Computed values

## intermetallic PtCu₃Zn₄ (I4/mmm)
PBEsol, Reuss's bound at 300 K results
PBEsol-calculated K_Reuss at 300 K: 158 GPa

## scheelite lutetium(III) phosphate
PBEsol, Reuss's bound at 300 K results
PBEsol-calculated K_Reuss at 300 K: 167 GPa
lab value: LuPO4 (I41/amd): bulk modulus = 184 GPa (powder, high-pressure X-ray diffraction)

## BaZnBr4 (P-421c)
PBEsol, Reuss's bound at 300 K results
PBEsol-calculated K_Reuss at 300 K: 11 GPa

## LiRhGe (P4/nmm)
PBEsol, Reuss's bound at 300 K results
PBEsol-calculated K_Reuss at 300 K: 57 GPa

## HfTiB₄ (hafnium titanium boride) (P6/mmm)
PBEsol, Reuss's bound at 300 K results
PBEsol-calculated K_Reuss at 300 K: 251.9 GPa

## RbMoRe₂As₃ (rubidium molybdenum rhenium arsenide) (P2₁/m)
PBEsol, Reuss's bound at 300 K results
PBEsol-calculated K_Reuss at 300 K: 16.7 GPa

## NaBeAs (sodium beryllium arsenide) (P4/nmm)
PBEsol, Reuss's bound at 300 K results
PBEsol-calculated K_Reuss at 300 K: 40.3 GPa

## LiScS₂ (lithium scandium sulfide) (R-3m)
PBEsol, Reuss's bound at 300 K results
PBEsol-calculated K_Reuss at 300 K: 53 GPa

## NaRhS₂ (sodium rhodium sulfide) (R-3m)
PBEsol, Reuss's bound at 300 K results
PBEsol-calculated K_Reuss at 300 K: 62.7 GPa

## Li₄Br₃Cl (I-42m)
PBEsol, Reuss's bound at 300 K results
PBEsol-calculated K_Reuss at 300 K: 19.9 GPa

## intermetallic Ta₄W₃ (I4/mmm)
PBEsol, Reuss's bound at 300 K results
PBEsol-calculated K_Reuss at 300 K: 246.8 GPa

## sodium lutetium tetrafluoride (NaLuF₄) (I4₁/amd)
PBEsol, Reuss's bound at 300 K results
PBEsol-calculated K_Reuss at 300 K: 59 GPa